First-principles data

- tantalum molybdenum telluride TaMoTe4 in P-6m2: rev-vdW-DF2 formation energy -0.27 eV/atom
- Ag-In compound AgIn2 in R3m, +0.75% [11-20] uniaxial strain: LDA (remark: doubtful: the cells may differ in a second way, such as a distortion that only some of them made, so their differences needn't come from the stated change) density of states within about 0.2 eV of the Fermi level 0.352 states/eV per atom, energy relative to the unstrained cell -5.212 meV/atom, uniaxial stress, positive in tension 0.332 GPa
- SnGeO2 in Cmc21, 1.5 GPa: optB88-vdW electron effective mass 0.35 m_e
- lead hafnium tantalum oxide Pb2HfTaO6 in P4/mmm, ε_biax = +1% in the (001) plane: PET-OMAD-S (machine-learned potential) volume 13.7 Å³/atom
- ferroelectric sodium nitrite: MACE-MPA-0+D3(BJ) (machine-learned potential) volume 13.3 Å³/atom [lab value: volume 13.83 Å³/atom (diffraction)]
- iron(II) bromide (FeBr2), ultrathin sheet: PBEsol spin polarisation near the Fermi level -100 %, largest spin moment on one atom 3.499 μB
- hafnium zirconium oxide HfZr3O8 in C222, ε_biax = +3% in the (100) plane, all other strains zero: PBE electron effective mass 0.70 m_e
- scandium lead tantalum oxide ScPb2TaO6 in Pmm2, +1% [001] uniaxial strain: MACE-MPA-0 (machine-learned potential) energy relative to the unstrained cell 0.277 meV/atom, uniaxial stress, positive in tension 0.589 GPa
- L12 FePd3: PBE (remark: without LO-TO splitting) highest zone-center phonon 209 cm-1
- wurtzite ZnSe in P63mc: PBEsol lowest optical phonon at the zone centre (negative if imaginary) 54.54 cm⁻¹
- Ga3PSb2 in Imm2, ε_biax = -3.6% in the (010) plane, all other strains zero: MACE-MPA-0 (machine-learned potential) energy relative to the unstrained cell 30.98 meV/atom, mean in-plane stress, positive in tension -5.726 GPa
- Au-Pd-Sn compound Au5PdSn6 in P-3m1: PBE density of states within about 0.4 eV of the Fermi level 0.382 states/eV per atom
- lead titanium bromide PbTiBr6 in P312: SevenNet-l3i5+D3(BJ) (machine-learned potential) bulk modulus 12 GPa
- FeTaP2Cl2 in P-6m2: PBE+D3(BJ) formation energy -0.43 eV/atom
- CdZnSiTe4 in Aem2: PBE0@PBE computed band gap 2.73 eV
- cubic cesium cadmium chloride in Pm-3m: GW (G₀W₀@LDA) computed band gap 3.49 eV [lab value: CsCdCl3 (P63/mmc): optical gap 4.75 eV (optical absorption)]
- Mo4SSe7 in Pm, +1% [100] uniaxial strain: r²SCAN+D3(BJ) computed smallest direct gap 1.300 eV
- Ni-In-Bi compound Ni2InBi in Pmn21, +3.6% [010] uniaxial strain: PBEsol lattice constant a 3.931 Å, lattice constant b 6.667 Å, lattice constant c 5.225 Å, density 10.70 g/cm³, mean distance to the nearest neighbour 2.578 Å, shortest distance from Ni to its first shell of neighbours 2.481 Å
- hcp yttrium in P63/mmc: PBE lowest optical phonon at the zone centre (negative if imaginary) 89.01 cm⁻¹
- niobium tin sulfide NbSnS4 in P2/m, -2.25% [010] uniaxial strain: PBE+D3(BJ) (remark: doubtful) energy relative to the unstrained cell 3.603 meV/atom
- gallium aluminum nitride Ga2AlN3 in P3m1, ε_biax = -1% in the (0001) plane: PBEsol strain normal to the (0001) plane 0.505 %
- WSiC2 in P63mc: MACE-MPA-0 (machine-learned potential) volume 11.5 Å³/atom
- Mn-Pt-Pd compound Mn7PtPd6 in P4/mmm: PBE magnetic moment 2.19 μB/atom
- hafnium titanium niobium nitride HfTiNb2N4 in P2/m: r2SCAN lattice constant a 5.353 Å, lattice constant b 3.104 Å, lattice constant c 5.434 Å, density 9.123 g/cm³, mean distance to the nearest neighbour 2.172 Å, β of the conventional cell 109.3 °